Calculated properties

According to r²SCAN+U, CuPO3F in P-1 has a formation energy of -2.1 eV/atom.

According to HSE06+D3, ordered Hg0.5Cd0.5Te0.5Se0.5 in R3m, rhombohedral has a formation energy of -0.4 eV/atom.

According to r²SCAN, pyrochlore Sm2Sn2O7 has a formation energy of -2.8 eV/atom. Experimentally, it has a formation enthalpy of -3059 kJ/mol, or -2.882 eV/atom (drop solution calorimetry with the oxides' enthalpies).

At the r²SCAN level, K2Cd(CO3)2 in R-3m, rhombohedral shows a formation energy of -1.7 eV/atom.

According to r²SCAN+U, Li6Ni9FeO20 in P-1 has a formation energy of -1.3 eV/atom.

According to r²SCAN, V6AlSn in P4/mmm, tetragonal has a formation energy of -0.2 eV/atom.

At the r²SCAN level, LuNiSn4 in Cmmm, orthorhombic shows a formation energy of -0.3 eV/atom.

At the r²SCAN level, TiCoNi2 in Amm2, orthorhombic shows a formation energy of -0.3 eV/atom.